When IrCuAl2 (P4/mmm) is calculated with PBEsol, the mean atomic volume is 13.1 Å3/atom.
We ran r2SCAN on CaBe2P2 (#164) and found that its mean atomic volume is 16.1 Å3/atom.
We ran PBEsol on BeZnS2 (#115) (-1.2% uniaxial strain along [100]) and found that its mean atomic volume is 16.5 Å3/atom.
We ran PBEsol on NiAs-type CuSn (#194) and found that its mean atomic volume is 18.3 Å3/atom. In experiments on it, the volume is 19.33 Å³/atom (diffraction).